Calculated properties

According to PET-OMAD-S (machine-learned potential), hexagonal ordered Hg0.5Zn0.5S (P63mc) (remark: without LO-TO splitting) has a highest phonon wavenumber at q = 0 (without LO–TO splitting) of 327 cm-1. According to DFT-LDA, a 2D slab of ordered In0.75Ga0.25Se0.75S0.25 (isotropic in-plane strain of -0.75%) has a computed band-gap energy of 1.41 eV. At the PBE+D3(BJ) level, monoclinic ordered Hf0.5Zr0.5Cl4 (P2) shows a shortest Zr–X distance (X in the first shell) of 2.320 Å and a maximum distance from Zr to its first-shell neighbors of 2.675 Å. According to PET-OMAD-S (machine-learned potential), PtPd2NiSi4 (Pm) (+2% uniaxial strain along [010]) has a strain energy E_s of 1.525 meV atom⁻¹ and a tension-positive uniaxial stress of 1.787 GPa. According to PBE+U, KNaMn2F6 (P21/m) has a total magnetic moment per atom of 0.00 μ_B/atom. At the GGA-PBEsol level, cubic MoPtMn2 (F-43m) shows a mean atomic volume of 13.7 Å3/atom. According to GGA-PBE, cubic Li2InPb (Fm-3m) (+1% equibiaxial strain in (001)) has a strain energy E_s of 0.576 meV atom⁻¹ and a mean in-plane stress (negative in compression) of 0.327 GPa. According to r²SCAN, rock-salt caesium fluoride (Fm-3m) has an incompressibility of 26 GPa. When it is measured, the bulk modulus is 25 GPa. According to DFT-LDA, orthorhombic Zn3SiTe (Pmmm) has a mass density of 5.689 g/cm3, a mean NN distance of 2.470 Å, an a-axis lattice constant of 3.817 Å, a length of lattice vector b of 4.773 Å and an avg. NN distance at the Si site (6 neighbors) of 2.412 Å. At the r²SCAN level, monoclinic BiSbAs2O8 (Pm) (remark: doubtful: it includes the strain energy of another functional's geometry) shows a heat of formation of -1.37 eV/atom. At the PET-OMat-S (machine-learned potential) level, tetragonal V3C2F (P-4m2) (remark: without LO-TO splitting) shows a highest phonon wavenumber at q = 0 (without LO–TO splitting) of 553 cm-1. According to GGA-PBE, tetragonal Zr3GeO8 (I-42m) (+2% uniaxial strain parallel to [110]) has an a-axis lattice constant of 5.071 Å, a c of 10.54 Å, a mass density of 5.816 g/cm3, a mean NN distance of 1.962 Å, a shortest O–X distance (X in the first shell) of 1.793 Å and a maximum distance from O to its first-shell neighbors of 2.201 Å. Experiment gives unstrained Zr3GeO8 (I-42m) a = 5.005, c = 10.55 Å (neutron diffraction). According to GGA-PBEsol, Pt2GeSi (Pmc21) (+2% biaxial strain in the (001) plane) has an a-axis lattice constant of 3.727 Å, a length of lattice vector b of 6.143 Å, a c of 5.547 Å, a mass density of 12.84 g/cm3, a mean NN distance of 2.442 Å and a shortest Ge–X distance (X in the first shell) of 2.497 Å. According to GGA-PBE, Ta2O5 (Cmmm) (-2% uniaxial strain along [010]) has a lowest ω_opt(Γ) (< 0 if imaginary) of -70.86 cm-1. According to vdW-DF2, hexagonal CaY6Li (P-6m2) has a DOS near E_F (about ±0.2 eV) of 2.052 states/eV per atom, a G_H of 12.70 GPa, a Young's modulus (Voigt–Reuss–Hill average) of 33.75 GPa, a single-crystal elastic constant C11 of 53.45 GPa, a single-crystal elastic constant C12 of 27.66 GPa and a single-crystal elastic constant C13 of 18.15 GPa. At the GGA-PBEsol level, trigonal GaB2P3 (P3m1) shows a heat of formation of -0.19 eV/atom. At the DFT-LDA level, cubic LiZnAuSn (F-43m) shows a mean atomic volume of 16.6 Å3/atom. According to GGA-PBEsol, tetragonal ordered EuSe0.5Te0.5 (P4/mmm) has a total magnetic moment per atom of 3.48 μ_B/atom. At the PET-MAD-S 1.6 (machine-learned potential) level, NbSiC2 (P3m1) (remark: without LO-TO splitting) shows a highest phonon wavenumber at q = 0 (without LO–TO splitting) of 755 cm-1. According to GGA-PBEsol, brannerite-type ZnV2O6 (C2/m) (-1.6% biaxial strain in the (001) plane) has a mean atomic volume of 10.9 Å3/atom. Experimentally, unstrained ZnV2O6 (C2) has a volume of 11.07 Å³/atom (diffraction). According to optB88-vdW, MgGePb2N4 (Aem2) has a heat of formation of 0.09 eV/atom. According to r²SCAN, trigonal FeCoO2 (P3m1) has a total magnetic moment per atom of 1.75 μ_B/atom. According to r²SCAN, orthorhombic TaNbO5 (Pmc21) (+3% equibiaxial strain in (010)) (remark: doubtful) has a harmonic average of the effective mass of holes over crystal directions of 4.923 m_0. According to PW91, tetragonal La2FeAl8 (P4/mmm) has a DOS near E_F (about ±0.4 eV) of 0.469 states/eV per atom.